Computed values

[r2SCAN+rVV10] Hg5Pb (space group Pmmn): crystallographic density D_x = 13.27 g/cm3, E_coh = 1.13 eV atom⁻¹, total density of states (TDOS) at E_F = 0.33 per eV per atom
[PBEsol] chalcopyrite CuAlTe2, temperature: 300: largest principal value of the PBEsol BTE lattice thermal conductivity tensor at 300 K = 11.77 W/(m K), average lattice thermal conductivity of the isotopically pure crystal at 300 K (BTE, PBEsol) = 11.99 W/(m K), proportion of heat-carrying phonon scattering caused by 4-phonon interactions at 300 K (Peierls-Boltzmann equation, DFT-PBEsol) = 18.7 %, MFP above which phonons contribute half of κ_L at 300 K from the Boltzmann transport equation with PBEsol = 266.4 nm, phonon thermal conductivity in the a direction at 300 K from the BTE with PBEsol force constants = 11.77 W/(m K), b-axis lattice thermal conductivity κ_lat at 300 K (PBEsol, phonon BTE) = 11.77 W/(m K); vs experiment: thermal conductivity = 0.032 W/(cm K) (chalcopyrite)
[r²SCAN] orthorhombic barium indium oxide Ba7In3O2 (space group Cmmm): atomic volume = 33.5 A^3/atom
[Boltzmann equation in the hybrid HSE06] orthorhombic yttrium zirconium oxide Y2ZrO5 (space group Pnma): wave-like tunneling fraction of κ_L at 300 K from the Boltzmann transport equation with HSE06 = 10.77 %, anisotropy factor κ_lat(max)/κ_lat(min) at T = 300 K from the BTE with the HSE06 hybrid functional = 1.34, lattice thermal conductivity along the least conductive direction at 300 K (BTE, HSE06) = 5.46 W/(m K), mean relative phonon linewidth at 300 K (HSE06) = 2.0 %, average lattice thermal conductivity at 300 K from the Boltzmann transport equation (HSE06) = 6.35 W/(m K)
[AMSET without the carriers' screening of phonons (r2SCAN's bands fitted to HSE06's, with spin-orbit coupling)] cubic magnesium zinc sulfide Mg3ZnS4 (space group P-43m): AMSET-calculated electron mobility μ_e at 600 K = 45 cm²/(V s), maximum n-type power factor at 600 K (AMSET) = 2.8 μW/(cm K²), AMSET-predicted Seebeck coefficient α at 600 K for 10¹⁹ cm⁻³ electron doping = -211 uV/K, maximum n-type thermoelectric figure of merit at 600 K for an assumed κ_L = 0.15, AMSET-calculated n-type mobility at 600 K along the axis with the second-highest mobility = 45 cm²/(V s), polar optical phonon scattering rate of electrons in the pure crystal at 600 K = 134.6 per ps
[r2SCAN+rVV10] rhombohedral intermetallic Li3YIn4 (space group R-3m): net magnetization = 0.00 μB/atom
[HSE06] CsYHgSe3 (space group Cmcm): calculated electronic band gap = 2.36 eV; vs experiment: band gap = 2.54 eV (orthorhombic, single crystal, (001) face, measured on (001) crystal face)
[r2SCAN+rVV10] rhombohedral scandium gallium telluride ScGa2Te4 (space group R-3m): compression modulus = 32 GPa
[HSE06] orthorhombic sodium vanadium oxide Na5VO5 (space group Pbcm): calculated smallest direct gap = 3.69 eV
[r2SCAN+rVV10] monoclinic silver zinc gallium sulfide AgZnGaS3 (space group Cm): crystallographic density D_x = 4.56 g/cm3, energy above the lowest-energy combination of other phases = 22 meV per atom, E_coh = 3.57 eV atom⁻¹
[r²SCAN] B2 GdAl(310): electron work function = 3.25 eV
[r2SCAN+rVV10] tetragonal magnesium mercury zinc selenide Mg2HgZnSe4 (space group I-42m): r2SCAN Boltzmann-transport lattice thermal conductivity κ_l along the best-conducting direction at 300 K = 2.49 W/(m K)
[r2SCAN+rVV10] Ca3(BO3)P (space group P63/mmc): lattice thermal conductivity along the a axis at 300 K from the Boltzmann transport equation with r2SCAN = 3.62 W/(m K), b-axis lattice thermal conductivity at 300 K from the Boltzmann transport equation with r2SCAN = 3.62 W/(m K), c-axis phonon thermal conductivity κ_ph at T = 300 K (Boltzmann transport equation, r²SCAN meta-GGA) = 4.10 W/(m K), MFP below which phonons contribute 50% of κ_lat at 300 K (r²SCAN, BTE) = 15.8 nm, isotropic average of the lattice thermal conductivity tensor at 300 K without isotopic disorder (phonon Boltzmann equation, r2SCAN meta-GGA) = 3.85 W/(m K), Γ_4ph/Γ_total of heat-carrying phonons at 300 K (r2SCAN, BTE) = 10.4 %
[r²SCAN] Ba2YInSe5 (space group Cmc21): atomic volume = 30.4 A^3/atom; vs experiment: volume = 29.37 Å³/atom (153 K, diffraction)
[HSE06] BeAl2SiN4 (space group I-4): atomic volume = 9.3 A^3/atom
[Boltzmann equation in r2SCAN, with Mg's mass set to 65.4] trigonal magnesium zinc oxide MgZnO2 (space group P3m1), temperature: 300, mass of: Mg, mass: 65.4: κ_l,avg (300 K, BTE, r2SCAN, mass of one element modified) = 49.23 W/(m K), maximum directional κ_L at 300 K from the r2SCAN phonon Boltzmann transport equation with one element's mass modified = 50.58 W/(m K), minimum over directions of the lattice thermal conductivity κ_l at 300 K from r2SCAN Boltzmann transport with mass substitution on one element = 46.53 W/(m K), κ_L,max/κ_L,min at 300 K (r²SCAN, BTE, mass of one element modified) = 1.09, isotopically pure average lattice thermal conductivity at 300 K (r2SCAN, BTE, one element's mass changed) = 55.74 W/(m K), average phonon linewidth-to-frequency ratio at 300 K from the r2SCAN Boltzmann transport equation with the mass of one element modified = 0.74 %
[AMSET without the carriers' screening of phonons (r2SCAN's bands fitted to HSE06's, with spin-orbit coupling)] tetragonal Cd2OS (space group I-42d): AMSET-calculated electron mobility μ_e at 300 K = 341 cm²/(V s), maximum n-type power factor at 300 K (AMSET) = 2.3 μW/(cm K²), AMSET-predicted Seebeck coefficient α at 300 K for 10¹⁹ cm⁻³ electron doping = -92 uV/K, maximum n-type thermoelectric figure of merit at 300 K for an assumed κ_L = 0.06, AMSET-calculated n-type mobility at 300 K along the axis with the second-highest mobility = 330 cm²/(V s), polar optical phonon scattering rate of electrons in the pure crystal at 300 K = 25.6 per ps
[r2SCAN+U] triclinic scandium vanadium oxide ScV2O6 (space group P1): crystallographic density D_x = 4.17 g/cm3, energy above the lowest-energy combination of other phases = 81 meV per atom
[r²SCAN] Y2CdGe2 (space group P4/mbm): E_form = -0.82 eV atom⁻¹
[Boltzmann equation in PET-OMat, on a structure that the potential relaxed and DFT didn't] triclinic lithium nickel oxide Li3Ni5O10 (space group P1), temperature: 300, grain: 50 (remark: without scattering by spins): bb component of the lattice thermal conductivity tensor at 300 K (BTE with MLIP force constants) = 3.31 W/(m K), κ_L,c(300 K) from MLIP + phonon BTE = 3.83 W/(m K), direction-averaged κ_L for 50 nm grains at 300 K from the phonon BTE with an MLIP = 3.59 W/(m K)
[r²SCAN] Cr8Ru (space group I4/mmm): atomic volume = 13.0 A^3/atom
[Boltzmann equation in r2SCAN+rVV10, with Ga's mass set to 27] GaAl4Sb5 (space group I-4), temperature: 300, mass of: Ga, mass: 27.0: κ_l,avg (300 K, BTE, r2SCAN, mass of one element modified) = 47.85 W/(m K), maximum directional κ_L at 300 K from the r2SCAN phonon Boltzmann transport equation with one element's mass modified = 48.57 W/(m K), minimum over directions of the lattice thermal conductivity κ_l at 300 K from r2SCAN Boltzmann transport with mass substitution on one element = 46.40 W/(m K), κ_L,max/κ_L,min at 300 K (r²SCAN, BTE, mass of one element modified) = 1.05, isotopically pure average lattice thermal conductivity at 300 K (r2SCAN, BTE, one element's mass changed) = 49.26 W/(m K), average phonon linewidth-to-frequency ratio at 300 K from the r2SCAN Boltzmann transport equation with the mass of one element modified = 0.20 %
[r²SCAN] tetragonal scandium sulfide Sc2S (space group P4/nmm): E_form = -1.40 eV atom⁻¹
[r2SCAN+rVV10] cubic La4Te3S (space group Pm-3m): photon-energy span of the hyperbolic band = 0.00 eV, C* (CIE L*C*h) = 29, L* colour parameter = 56, a* = 0.00, b* color value (+ yellow, − blue) = 29, lowest principal plasma energy = 4.85 eV
[r2SCAN+rVV10] trigonal indium tin telluride InSn2Te3 (space group P-3m1): E_form = -0.31 eV atom⁻¹
[r²SCAN] orthorhombic scandium titanium oxide Sc2TiO5 (space group Pnma): atomic volume = 11.1 A^3/atom
[r²SCAN] NiAs-type VP: compression modulus = 122 GPa
[r2SCAN+rVV10] Tb5ZnTe4 (space group C2/m): E_form = -1.36 eV atom⁻¹
[r²SCAN] FeBe3 (space group Pm-3m), (221) surface: specific surface energy = 2.87 J/m2
[r²SCAN] monoclinic hafnium zirconium nitride HfZr5N5(010) (space group C2/m): electron work function = 2.62 eV
[r2SCAN+rVV10] YScSe3 (space group Cmcm): crystallographic density D_x = 5.26 g/cm3, energy above the lowest-energy combination of other phases = 2 meV per atom, E_coh = 5.41 eV atom⁻¹
[r2SCAN+U] double perovskite Sr2ZnTeO6 (space group I4/m): E_form = -2.32 eV atom⁻¹